Simulation summary

A freestanding sheet of CuSnO2 [P4mm] (3 layers) was studied in r2SCAN+D3(BJ) (remark: doubtful), where its WF equals 5.38 eV.

The (110) face of Y2Sc3N5 [I4/mmm] (4.7 Å film) was studied in r2SCAN, where its ionization potential equals 3.09 eV.

Sr3MgIrO6 [R-3c] was studied in MACE-MPA-0 (machine-learned potential), where its mean atomic volume equals 14.0 Å³ per atom.

Within PBEsol, Zr on the Hf site (Zr_Hf) in MgHfTiO5 [C2/m] (1 in 6) is found to have a calculated maximum gap around the Fermi energy of 2.969 eV and a calculated E_LUMO − E_HOMO of 2.969 eV.

The (11-20) face of AgRu [P-6m2] (8.1 Å film) was studied in PBE, where its calculated bandgap energy equals 0.00 eV.

A sheet of WS2 [P63/mmc] (2 layers) was studied in PBE+D3(BJ), where its ionization potential equals 5.27 eV. Measurements on WS2 (R3m) find an ionisation energy of 5.74 eV (film, 1 layer).

Within PBE0, the (100) face of ordered Al0.5Ga0.5N [P-4m2] (11.0 Å film) is found to have an ionization potential of 6.72 eV.

The (110) surface of rutile TiO2 [P42/mnm] (6.4 Å film) was studied in LDA, where its conduction band minimum below the vacuum level equals 5.41 eV. Experiment gives TiO2 (rutile, P42/mnm) an electron affinity of 3.9 eV (approximate).

Pr2TiAlO6 [R-3] was studied in r2SCAN+rVV10 (remark: doubtful: the cell isn't fully relaxed), where its mean atomic volume equals 11.2 Å³ per atom.

Within HSE06@PBE, the (100) face of BaCdPF [P4/nmm] (4.3 Å film) is found to have a calculated direct band gap of 1.527 eV.

Ga on the Al site (Ga_Al) (site 2 of 3) in Hf8Al3Ge [P422] (1 in 6) was studied in revPBE (remark: doubtful: it includes the strain energy of another functional's geometry), where its ΔE_sub equals -0.16 eV.

Within r2SCAN, the (11-20) face of ordered ZnSe0.2Te0.8 [R3m] (4.2 Å film) is found to have a mean NN distance of 2.511 Å, a slab thickness between the outermost nuclei of 2.671 Å and a shortest interatomic distance of 2.374 Å.

Within SevenNet-l3i5 (machine-learned potential), the (100) face of Tl2FeGeTe4 [I-42m] (4.1 Å film) is found to have an E_surf of 0.10 J/m².

A neutral Sb antisite on the S site (Sb_S) (6-fold site) in GeSb2S2Te2 [R3m] (28-atom cell) was studied in PBE+rVV10L, where its calculated maximum gap around the Fermi energy equals 0.336 eV and its calculated E_LUMO − E_HOMO equals 0.000 eV.

LiFe6Ge4 [R-3m] was studied in LAK, where its magnetic moment equals 1.32 μB per atom.

P on the S site (P_S) (site 1 of 5) in Hf3S5Se [P3m1] (1 in 20) was studied in PBE+D3(BJ), where its ΔE_sub equals 2.55 eV.

The (100) face of orthorhombic lanthanum scandium oxide (11.5 Å film) was studied in PBEsol, where its calculated bandgap energy equals 3.59 eV. As measured, bulk LaScO3 (Pnma) has a band gap of 6.0 eV (onset of optical conductivity).

Within PBE+D3(BJ), copper monoselenide [P4/nmm] is found to have a lattice parameter a of 3.717 Å and a unit cell dimension c of 5.237 Å.

ordered HgS0.5Te0.5 [R3m] was studied in PBE, where its mean atomic volume equals 32.1 Å³ per atom.

Within PBEsol, the (11-20) face of MoSi3C4 [P3m1] (4.6 Å film) is found to have an ionization potential of 5.16 eV.

Within HSE06, a freestanding sheet of SnGeS2Se2 is found to have a calculated bandgap energy of 1.12 eV.

Within BLYP, TiV2MoO8 [P-1] is found to have a magnetic moment of 0.29 μB per atom.

The (001) face of orthorhombic iridium monosilicide (6.3 Å film) was studied in PBE (remark: doubtful: it includes the strain energy of another functional's geometry), where its E_surf equals 2.33 J/m².

Within PBEsol, a freestanding sheet of α-platinum(IV) oxide [P-3m1] (2 layers) is found to have a conduction band minimum below the vacuum level of 5.43 eV.